Computed values

| crystal | symmetry | system | measured | theory | remark | static εr |
|---|---|---|---|---|---|---|
| A-type lanthanum sesquioxide | - | under biaxial strain of +3% in the (0001) plane, other dimensions fixed | unstrained La2O3 (hexagonal, P-3m1): static permittivity 30 | r2SCAN | - | 39.7 |
| rhombohedral rubidium lanthanum sulfide (RbLaS2) | R-3m, no. 166 | (10-10) in-plane biaxial strain of +2.4% | - | PBEsol | - | 13.5 |
| zinc-blende ZnS | F-43m | - | static permittivity 8.32 (sphalerite, single crystal, clamped (constant strain)) | PBEsol | - | 9.0 |
| InGaAlP3 | P3m1 | +2% biaxial strain in the (0001) plane | - | PBEsol | doubtful | 13.1 |
| argutite (germanium(IV) oxide) | - | (001) in-plane biaxial strain of +2% | unstrained GeO2 (P42/mnm): static permittivity 14.5 (single crystal, in the basal plane, infrared reflectance) | PBE | doubtful | 18.4 |
| ilmenite magnesium metastannate | - | - | MgSnO3 (phase not stated): static permittivity 33 (ceramic, 293 K, at 1 MHz) | PBE | - | 11.0 |
| trigonal yttrium scandium indium nitride (YScInN3) | P3m1, no. 156 | - | - | PBE | - | 51.0 |
| Al3P2As | P3m1 | - | - | PBE | - | 10.8 |
| trigonal C2 Si1 Ti1 | P3m1, no. 156 | (0001) in-plane biaxial strain of -1% | - | LDA | doubtful | 20.0 |
| ScGaN2 | P3m1 | on the lattice of ScInN2 | - | PBE | - | 17.4 |
| Ga4Te2SeS | Pm | - | - | PBE+D3(BJ) | doubtful | 11.4 |
| trigonal ordered Mg0.5Cd0.5S | P3m1, no. 156 | - | - | PBEsol | - | 7.9 |
| cubic titanium platinum silicide (TiPtSi) | F-43m, no. 216 | - | - | PBEsol | - | 23.0 |
| otavite (CdCO3) | R-3c | -1.2% biaxial strain in the (10-10) plane | - | PBE | - | 10.2 |
| layered alpha-lithium aluminium oxide | - | (0001) in-plane biaxial strain of +1.2% | - | PBE | - | 13.8 |
| rhombohedral B1 Cl1 N2 Sr2 | R-3m, no. 166 | fixed Sr2BN2Br cell | - | PBEsol | - | 9.1 |
| trigonal beryllium zinc sulfide (BeZnS2) | P3m1, no. 156 | (0001) in-plane biaxial strain of +1.5% | - | PBE | - | 8.6 |
| rhombohedral Ag1 Br1 Cl1 Na1 | R3m, no. 160 | - | - | PBEsol | - | 9.1 |
| alpha-gallium mononitride | - | fixed AlN cell | unstrained GaN (P63mc): static permittivity 10 (300 K) | PBE | - | 9.4 |
| orthorhombic ordered Ge0.5Si0.5O2 | Cmmm, no. 65 | fixed SnSiO4 cell | - | PBE | doubtful | 35.6 |
| trigonal BaI2 (barium diiodide) | P-3m1, no. 164 | - | - | PBE+D3(BJ) | - | 6.1 |
| hexagonal ordered InGa0.5Al0.5O3 | P-6m2, no. 187 | - | - | PBEsol | - | 11.4 |
| orthorhombic HfGeO4 (hafnium germanate) | Cmmm, no. 65 | (010) in-plane biaxial strain of -0.8% | - | PBEsol | - | 20.1 |
| perovskite barium metastannate | - | - | static permittivity 20 (perovskite, ceramic, 293 K, at 1 MHz) | PBEsol | - | 22.3 |